Compound & Space group & Case & lab value & Functional & Result \\
\hline
NdBi$_2$O$_4$Cl & P4/mmm & - & volume = 17.16 Å³/atom (diffraction) & DFT (r2SCAN) & volume 17.5 Å3/atom \\
Ta$_3$Ga$_2$C & P4$_1$32 & - & - & DFT (r2SCAN) & ΔE$_f$ -0.45 eV atom⁻¹ \\
Ba$_2$NbO$_4$ & I4/mmm & - & - & DFT (PBEsol) & computed band gap 0.00 eV \\
Ga$_{27}$As$_{26}$N & P1 & - & - & derived from HSE06, and from the study of doping limits (r²SCAN, against HSE06's band edges) & energy difference between the n-type and p-type doping limits 1.61 eV \\
Tl$_2$Cu$_2$Hf$_3$Se$_8$ & C2/m & - & - & r²SCAN+rVV10 & elastic shear modulus 25 GPa; E 61 GPa \\
Cu$_{16}$Cd$_7$SnSi$_8$S$_{32}$ & Cm & - & - & hybrid DFT (HSE06) & ΔE$_f$ -0.64 eV atom⁻¹ \\
B2 YPd & - & - & - & DFT (r2SCAN) & volume 21.4 Å3/atom \\
InSiO$_3$ & P-31m & - & - & DFT (r2SCAN) & elastic shear modulus 56 GPa; E 147 GPa \\
TiNbSbO$_6$ & P-1 & - & - & hybrid DFT (HSE06) & total magnetic moment per atom 0.00 Bohr magnetons per atom \\
ScPt$_2$In$_7$ & I4/mmm & - & - & DFT (r2SCAN) & total magnetic moment per atom 0.00 Bohr magnetons per atom \\
B2 YRh & - & (2 2 1) surface plane & - & DFT (r2SCAN) & surface energy γ 1.52 J/m2 \\
Zr$_8$BN$_7$ & Fm-3m & NM calculation & - & DFT (r2SCAN) & volume 12.4 Å3/atom \\